Crystal	Symmetry	System	measured	Method	Remark	Result
Al4Ti3Nb	P4/mmm	-	-	DFT (PBEsol)	-	V/N 15.9 Å^3/atom
GaN	-	ε_biax = +2% in the (0001) plane	unstrained GaN (hexagonal, P63mc): static permittivity = 9 (298 K)	DFT (r2SCAN)	-	static dielectric constant ε0 10.4
Ti2LaKO6	Amm2	-	-	DFT (PBE)	-	longest center-to-vertex distance in the Ti coordination polyhedron 2.088 Å
Ga3InAs2Sb2	Amm2	ε_biax = +1.5% in the (010) plane	-	DFT (r2SCAN)	-	longest center-to-vertex distance in the Sb coordination polyhedron 2.770 Å; lattice strain perpendicular to the (010) planes -0.775 %
Fe4ScY	F-43m	ε_biax = -1.5% in the (001) plane	-	PBE+rVV10L	-	average DOS within approximately ±0.2 eV of the Fermi level 0.805 states/eV per atom; DOS spin polarization near EF 10.17 %; largest local magnetic moment (spin contribution) 1.604 μ_B
rock-salt TiN	Fm-3m	+3% uniaxial strain along [001]	-	PET-OMat-S (machine-learned potential)	-	total energy per atom referenced to zero strain 10.78 meV/atom; uniaxial stress (tension positive) 11.46 GPa
AlInMgO4	Imma	uniaxial ε_[001] = +2%, ε⊥ = 0	-	DFT (PBEsol)	-	calculated Eg (direct) 2.554 eV
VSi3	Pm-3n	-	-	PW91	doubtful	DOS spin polarization near EF -58.76 %
MgS	F-43m	-	-	TPSS	doubtful: it includes the strain energy of another functional's geometry	total energy with respect to the NaCl-type structure 77.21 meV/atom
SnSi2O6	C222	-	-	MACE-MPA-0 (machine-learned potential)	-	V/N 16.5 Å^3/atom
MnP2GeS6	-	two-dimensional crystal, at the lattice parameters of MnP2GeSe6	-	DFT (PBEsol)	-	electron affinity (EA) 4.72 eV
brunogeierite (GeFe2O4)	-	uniaxial ε_[111] = +1.6%, ε⊥ = 0	-	DFT (PBE)	-	average nearest-neighbour interatomic distance 1.905 Å; shortest O–X distance (X in the first shell) 1.810 Å; longest center-to-vertex distance in the O coordination polyhedron 1.811 Å
SnAl2SrO6	P4/mmm	-	-	SevenNet-l3i5 (machine-learned potential)	-	V/N 10.7 Å^3/atom
Zr3GeO8	Amm2	-	Zr3GeO8 (I-42m): volume = 10.91 Å³/atom (diffraction)	DFT (r2SCAN)	-	V/N 11.1 Å^3/atom
Rb2PbSnF6	P4/mmm	-	-	DFT (PBEsol)	-	ΔHf -2.42 eV per atom
In2Al3P2As3	R3m	at 2 GPa	-	DFT (r2SCAN)	-	V/N 23.4 Å^3/atom